Simulation summary

La₃N (lanthanum nitride) (space group #193) by r2SCAN+rVV10 => net magnetization 0.19 T, P(E_F) 51 %
Mg₂MnF₆ (magnesium manganese fluoride) (space group #136) by r2SCAN+U => net magnetization 0.56 T
Co₂MnSi (cobalt manganese silicide) (space group #123) by r2SCAN meta-GGA => net magnetization 1.33 T, P(E_F) 100 % [experiment: Co2MnSi (Fm-3m): saturation magnetisation = 1.282 T (bulk)]
Ca2NiRhGe2 (space group P-4m2) by r2SCAN meta-GGA => net magnetization 0.086 T, P(E_F) 12 %
K₂VBr₂F₄ (space group #69) by r2SCAN+U => net magnetization 0.058 T
Sr₆YFe(BO₃)₆ (space group #148) by r2SCAN+U => net magnetization 0.15 T
Mn-Pd-Cu compound MnPd₉Cu₂ (space group #123) by r2SCAN meta-GGA => net magnetization 0.41 T, P(E_F) -16 %
Na₆CuF₈ (sodium copper fluoride) (space group #139) by r2SCAN meta-GGA => net magnetization 0.061 T
Sc-Fe-Pt compound Sc₄FePt₃ (space group #123) by r2SCAN meta-GGA => net magnetization 0.11 T, P(E_F) -24 %
Eu₂CrSnO₆ (europium chromium tin oxide) (space group #225) by r2SCAN+U => net magnetization 1.52 T, P(E_F) 100 %
Yb₂Mn₂O₇ pyrochlore by r2SCAN+U => net magnetization 0.79 T [experiment: saturation moment per atom = 0.8364 μB (powder, SQUID saturation magnetisation at 5 K)]
CaCuMg₆O₈ (calcium copper magnesium oxide) (space group #123) by r2SCAN meta-GGA => net magnetization 0.073 T, P(E_F) -94 %
SrCuPuS₃ (strontium copper plutonium sulfide) (space group #63) by r2SCAN meta-GGA => net magnetization 0.43 T
Hf-Pt-Ga compound Hf₄PtGa (space group #124) by r2SCAN meta-GGA => net magnetization 0.023 T, P(E_F) 1 %
tokyoite (Ba₂MnV₂O₈(OH)) by r2SCAN+U => net magnetization 0.23 T
manganese(II) arsenate (space group #14) by r2SCAN+U => net magnetization 0.34 T